Simulation summary

DFT-HSE06 gives cubic zirconium oxide (#225) a calculated least direct gap of 5.38 eV and a calculated band gap with spin-orbit coupling of 4.98 eV. As measured, it has a band gap of 5.8 eV (cubic fluorite, indirect). As measured, ZrO2 (monoclinic, P21/c) has a smallest direct gap of 5.3 eV (electron energy loss spectroscopy). DFT-HSE06 predicts that orthorhombic ZnSiN2 (Pna21) has a calculated least direct gap of 5.16 eV.